Computed values

We ran HSE on MnRb₂Cl₄ in I4/mmm and found that its calculated minimum vertical gap between the valence and conduction bands is 5.60 eV.

We ran r²SCAN on CuEuAs in P6₃/mmc and found that its calculated band gap Eg is 0.00 eV. Measurements on it find a band gap of 0 eV (hexagonal BeZrSi-type, metallic, no gap).

We ran GGA-PBE on CrN in P6₃/mmc (non-spin-polarized) and found that its bulk modulus B0 is 351 GPa. When CrN (Pnma) is measured, the bulk modulus is 262 GPa (powder, 295 K, synchrotron XRD in a diamond-anvil cell).

We ran HSE on SnPdScLi in F4̄3m and found that its average volume per atom is 17.0 Å3/atom.

We ran r2SCAN+rVV10 on RbLiHfF6 in F-43m and found that its calculated band gap Eg is 8.34 eV.

We ran GGA-PBE on Ru₂MgNd₃ in P4/mmm and found that its shear modulus μ is 21 GPa and its Young's modulus E is 56 GPa.

When Zr₃Lu₄O₁₂ in P1̄ is calculated with r²SCAN, the mass per unit volume is 8.00 g/cm3, the E_compound − E_competing phases is -18 meV atom⁻¹ and the cohesive energy is 7.43 eV per atom.

When Y₃Si₂O₈Cl in Pnma is calculated with r²SCAN, the mass per unit volume is 4.29 g/cm3, the E_compound − E_competing phases is -17 meV atom⁻¹ and the cohesive energy is 6.77 eV per atom.

We ran HSE on Zn3MoN4 in Pmn21 and found that its average volume per atom is 12.2 Å3/atom. In the lab, it shows a volume of 12.33 Å³/atom (295 K, diffraction).

We ran r²SCAN on RuSrO₃ in Imma and found that its net magnetic moment μ is 0.40 μB/atom. Measurements on RuSrO3 (GdFeO3-type orthorhombic perovskite, Pnma) find a saturation moment per atom of 0.32 μB (approximate).

We ran r2SCAN+rVV10 on TaCsS₃ in Pna2₁ and found that its calculated band gap Eg is 0.65 eV.

When MoLaN₃H₂ in P4mm is calculated with r²SCAN, the mass per unit volume is 6.27 g/cm3, the cohesive energy is 4.69 eV per atom and the density of states at the Fermi level is 0.34 per eV per atom.

When HfPdAu in P4/nmm is calculated with r²SCAN, the bulk modulus B0 is 176 GPa.

When BaCuScSe3 in P21/m is calculated with an optimally tuned hybrid with spin-orbit coupling, the calculated band gap Eg is 1.63 eV.

When LiTaCo2H6 in P4/mmm is calculated with r²SCAN, the calculated band gap Eg is 0.00 eV.

When CoAgF₃ in C2/c is calculated with r2SCAN+U, the calculated band gap Eg is 1.99 eV.